Computed values

Ga3P2As (P3m1), (11-20) surface, 7.8 Å film by HSE06@PBE -> calculated band gap 1.77 eV
orthorhombic Cd2ZnS2Se (Imm2) by HSE06 -> calculated band gap 2.23 eV
BeFeNiSi (F-43m) by LDA -> calculated band gap 0.00 eV
triclinic ZrHfTi2O8 (P-1) by HSE06 -> calculated band gap 3.59 eV
orthorhombic GaAl2As2Sb (Imm2) by TPSS -> calculated band gap 1.10 eV
monoclinic TlGeF3 (P2_1/m) by rev-vdW-DF2 -> calculated band gap 3.33 eV
rutile TiO2(100) slab (P4_2/mnm), 13.9 Å thick film by HSE06 -> calculated band gap 3.72 eV; vs observed: bulk TiO2 (rutile, P42/mnm): band gap = 3.05 eV (approximate)
orthorhombic Ca6As2ICl2Br3 (Pmm2) by PBEsol -> calculated band gap 1.42 eV
CdH2 (Fm-3m), (111) surface, 11.7 Å film by PBE -> calculated band gap 0.00 eV
cubic Fe3Sn(110) slab (Fm-3m), 8.4 Å thick film by LDA -> calculated band gap 0.00 eV
Y8Cl7F, 2D sheet by PBEsol -> calculated band gap 0.00 eV
monoclinic Li2VO2F(100) slab (C2/m), 8.8 Å thick film by HSE06 -> calculated band gap 0.00 eV
tetragonal BaMn2P2(101) slab (I4/mmm), 10.8 Å thick film by PBEsol -> calculated band gap 0.00 eV
double perovskite LiLa2TaO6 by HSE06@PBE -> calculated band gap 6.04 eV
monoclinic AlCl3 (C2/m), 2D sheet, 3L by PBE+D3(BJ) -> calculated band gap 5.21 eV
triclinic Mg4Sn2SiGeN8 (P1) by HSEsol -> calculated band gap 3.05 eV
monoclinic Ti2GeO6 (C2) by PBEsol (remark: doubtful) -> calculated band gap 3.75 eV
monoclinic LiBO2 (P2_1/c) by PBEsol -> calculated band gap 5.52 eV; vs observed: optical gap = 7.56 eV (vacuum-UV transmission cutoff)
wurtzite GaN(11-20) slab, 8.0 Å thick film by PBE0@PBE -> calculated band gap 3.72 eV; vs observed: bulk GaN (P63mc): band gap = 3.39 eV (300 K)
tetragonal Ge2CO2 (I-4m2), 2D sheet, 2L by PBE0@PBE -> calculated band gap 3.73 eV
trigonal TiNbN2(11-20) slab (P3m1), 8.0 Å thick film by PBE -> calculated band gap 0.00 eV
stishovite (SiO2) (P42/mnm) by LDA -> calculated band gap 5.04 eV; vs observed: optical gap = 8.75 eV (single crystal, 290 K, optical absorption threshold)
trigonal Ga3AlAs4(11-20) slab (P3m1), 6.0 Å thick film by LDA -> calculated band gap 0.89 eV; vs observed: Ga0.75Al0.25As (alloy, F-43m): band gap = 1.81 eV (film, 300 K, direct, reflectivity)
hexagonal LuS(10-10) slab (P6_3/mmc), 15.7 Å thick film by BLYP -> calculated band gap 0.00 eV